DFT results

perovskite magnesium metagermanate, (100) slab, d_slab = 7.7 Å by PBEsol+D3(BJ) → valence band maximum below the vacuum level 6.4 eV
InAl2N2P (#156), (11-20) slab, d_slab = 3.5 Å by AM05 → valence band maximum below the vacuum level 5.6 eV
ZrSeS2, V substituting for Zr (next to 4 S and 4 Se) in a sheet, 1 in 8 by r2SCAN (remark: doubtful) → valence band maximum below the vacuum level 5.9 eV
Cd2ZnSeTe2 (#44), (010) slab, d_slab = 10.9 Å by PBE → valence band maximum below the vacuum level 5.1 eV
B3 aluminum phosphide, (110) slab, d_slab = 5.8 Å by PBE → valence band maximum below the vacuum level 5.6 eV
cubic indium arsenide (#216), (110) slab, d_slab = 6.6 Å by r2SCAN → valence band maximum below the vacuum level 5.1 eV [measured: ionisation energy 5.31 eV (single crystal, (110) face, 2.5e+15 carriers per cm³, 300 K, photoelectric emission)]
LiCuO2 (C2/m), (100) surface, 12.5 Å film by LAK → valence band maximum below the vacuum level 6.4 eV
ecandrewsite (zinc metatitanate), (11-20) slab, d_slab = 5.1 Å by PBE → valence band maximum below the vacuum level 6.9 eV
InGaS2 (Pmn21), (100) surface, 9.4 Å film by PBEsol → valence band maximum below the vacuum level 5.8 eV
silver tetrachloroaluminate (#12), sheet, 3 monolayers by PBE+D3(BJ) → valence band maximum below the vacuum level 6.5 eV
InAlO3 (#12), (100) slab, d_slab = 12.8 Å by PBEsol+D3(BJ) → valence band maximum below the vacuum level 6.7 eV
PtSSe (#156), sheet, 2 monolayers by PBEsol (remark: doubtful) → valence band maximum below the vacuum level 4.7 eV
Pb6S5Se (P-3m1), (10-10) surface, 10.9 Å film by PBEsol → valence band maximum below the vacuum level 4.8 eV
alpha-quartz-type beryllium fluoride, (0001) slab, d_slab = 8.8 Å by r2SCAN → valence band maximum below the vacuum level 10.2 eV
Ge3Si (#160), (11-20) slab, H-capped slab of thickness 4.0 Å by LDA → valence band maximum below the vacuum level 5.1 eV
bismuth oxysulfide (#139), (101) slab, d_slab = 10.9 Å by r2SCAN+D3(BJ) → valence band maximum below the vacuum level 4.9 eV
SrCd2P2, (0001) film, about 15 Å thick (on the ordered crystal's own axes), with Zn for the outermost Cd by PBEsol → valence band maximum below the vacuum level 5.0 eV
InGaSb2 (#31), (100) slab, d_slab = 6.7 Å by HSE06+D3(BJ) → valence band maximum below the vacuum level 5.3 eV
W3S4Se2 (#8), sheet, 2 monolayers by optB88-vdW (remark: doubtful) → valence band maximum below the vacuum level 4.7 eV
Ge2SSe (Pmc21), sheet, 2 layers by r2SCAN (remark: doubtful) → valence band maximum below the vacuum level 4.9 eV [measured: Ge2SSe (alloy, Pnma): ionisation energy 5.6 eV (XPS)]
1T-HfS2 (P-3m1), sheet, 5 layers by HSE06@PBE → valence band maximum below the vacuum level 6.8 eV
4H-gallium selenide, sheet, 2 monolayers by HSE06@PBE → valence band maximum below the vacuum level 5.9 eV [measured: GaSe (phase not stated): ionisation energy 5.4 eV]
BN, (110) film, about 8 Å thick by PBEsol → valence band maximum below the vacuum level 6.6 eV
rock salt lead selenide, (001) slab, d_slab = 6.2 Å by optB88-vdW → valence band maximum below the vacuum level 4.7 eV
SnSSe (#156), sheet, 2 monolayers by PBE+D3(BJ) → valence band maximum below the vacuum level 6.0 eV
Ga2TeSe (#156), sheet, 1 layer thick by r2SCAN (remark: doubtful) → valence band maximum below the vacuum level 5.3 eV
Sc2In2AlN5 (Imm2), (010) surface, 6.8 Å film by optB88-vdW → valence band maximum below the vacuum level 4.4 eV
PbZrBr6 (#149), sheet, 3 monolayers by rev-vdW-DF2 → valence band maximum below the vacuum level 7.0 eV
Ga2AlAs3 (#156), (11-20) slab, d_slab = 6.1 Å by PBE+D4 → valence band maximum below the vacuum level 5.0 eV
Pb2SnSSe2 (P3m1), (11-20) surface, 4.3 Å film by PBE → valence band maximum below the vacuum level 4.7 eV
bismuth telluride (#166), sheet, 2 monolayers by HSE06@PBE → valence band maximum below the vacuum level 5.1 eV [measured: Bi2Te3 (R-3m): ionisation energy 5.3 eV (photoemission threshold)]
LiGaO2 (Pna21), (100) surface, 10.8 Å film by HSE06 → valence band maximum below the vacuum level 6.8 eV